Calculated properties

rigid-ion Morse (force field) gives TiGeO4 (space group Cmmm) (+2% biaxial strain parallel to (100)) an atomic volume of 10.2 Å^3/atom.
PBEsol gives zinc-blende SiGe (space group F-43m) (+1.2% biaxial strain in the (110) plane) an atomic volume of 21.6 Å^3/atom.
PET-MAD-S 1.6 (machine-learned potential) gives YPtZn (space group I4mm) an atomic volume of 19.1 Å^3/atom.
When ZrGeO4 (I41/a) is measured, the volume is 10.41 Å³/atom (diffraction). rigid-ion Morse (force field) predicts that ZrGeO4 (space group Cmmm) has an atomic volume of 11.1 Å^3/atom.
PBE predicts that ordered Zr0.5Ti0.5N (space group P4/mmm) has an atomic volume of 11.0 Å^3/atom.
PBE gives ordered SnS0.8Se0.2 (space group I4/mmm) an atomic volume of 26.0 Å^3/atom.
In the lab, H4Pb2CuO4Cl2 (P4mm) shows a volume of 14.63 Å³/atom (diffraction). PBEsol gives diaboleite (H4Pb2CuO4Cl2) an atomic volume of 14.3 Å^3/atom.
PET-OMAD-S (machine-learned potential) gives K2SnGeCl6 (space group Pm) (-1.5% biaxial strain parallel to (100)) an atomic volume of 28.8 Å^3/atom.